Calculated properties

Compound & Space group & Case & Theory & Remark & Result & experiment \\
\hline
Sn2Pb3Si3 & R3m, rhombohedral & (0001)-plane biaxial strain: +1% & PET-MAD-S 1.6 (machine-learned potential) & - & energy relative to the unstrained structure 1.894 meV per atom; mean in-plane normal stress in the tension-positive convention 0.921 GPa & - \\
rock-salt HgTe & Fm-3m & - & MS2 & - & total DOS at the Fermi energy 0.538 states/eV per atom; ⟨v_F⟩ 8.765 10⁵ m/s & - \\
BaLa2FeO6 & R-3 & - & rSCAN & - & calculated energy band gap 0.0 eV & - \\
Mg2HfTiO6 & Fm-3m, cubic & - & DFT-PBEsol & doubtful & hole eff. mass (directional harmonic avg.) 1.498 m0 & - \\
CdGa2SnO6 & P-6m2, hexagonal & - & r2SCAN+rVV10 & - & calculated energy band gap 0.0 eV & - \\
VSi2 & I4/mmm, tetragonal & - & DFT-PBEsol & - & formation energy -0.5 eV per atom & VSi2 (P6222): formation enthalpy -30 kcal/mol, or -0.434 eV/atom (298 K) \\
Ge7Si3 & R3m, rhombohedral & (10-10)-plane biaxial strain: -1.6% & GFN1-xTB (tight binding) & doubtful: the gap is so narrow that the bands may be crossed or inverted & calculated min. direct gap 0.692 eV & - \\
GaAl2BP4 & Pmm2, orthorhombic & - & DFT-PBEsol & doubtful & mean high-frequency relative permittivity 9.968; isotropically averaged refractive index n(λ → ∞) 3.157 & - \\
Ta3VO10 & Pm, monoclinic & -1% strain applied along the [010] axis & DFT-PBE & - & cell volume per atom 14 Å^3/atom & - \\
trigonal Se & P3_221, trigonal & (11-20)-plane biaxial strain: +3.6% & PBE+D3(BJ) & - & cell volume per atom 25 Å^3/atom & unstrained Se (P3121): volume 27.26 Å³/atom (diffraction) \\
BN & P-6m2, hexagonal & (0001)-plane biaxial strain: +1.5% & r2SCAN+rVV10 & doubtful & hole eff. mass (directional harmonic avg.) 0.976 m0 & - \\
rock-salt ZrN & Fm-3m & - & DFT-PBE & - & Voigt-Reuss-Hill Poisson ratio ν_VRH 0.252; polycrystalline longitudinal sound velocity 7.891 km/s; shear sound speed (polycrystalline) 4.542 km/s; Debye characteristic temperature from elastic data 653.4 K & Poisson's ratio 0.25, Debye temperature 515 K (calorimetric) \\
LaRu3GeSi & P6_3/mmc, hexagonal & - & DFT-PBEsol & - & crystallographic density D_x 8.979 g cm⁻³; mean nearest-neighbor separation 2.584 Å; lattice constant a 5.604 Å; lattice constant c 7.382 Å & - \\
LiAgB2C2 & P-3m1 & - & DFT-r2SCAN & - & cell volume per atom 9 Å^3/atom & - \\
θ-Al2O3 & - & (001) biaxial strain, ε_∥ = +2%, ε_⊥ = 0 & DFT-PBE & - & conduction-band effective mass 0.36 m0 & - \\
Rb3TaO8 & I-42m, tetragonal & - & HSE06@PBE & - & calculated min. direct gap 5.739 eV & - \\